HSE06+D3 predicts that triclinic C6H14N4O4S2 in P-1 (at a pressure of 2 GPa) has a computed smallest direct gap of 3.652 eV.

rVV10 gives monoclinic C13H10N4O5 in C2 (at a pressure of 2 GPa) a volume of 8.8 Å³/atom. In experiments on C13H10N4O5 (C2) at ambient pressure, the volume is 9.89 Å³/atom (120 K, diffraction).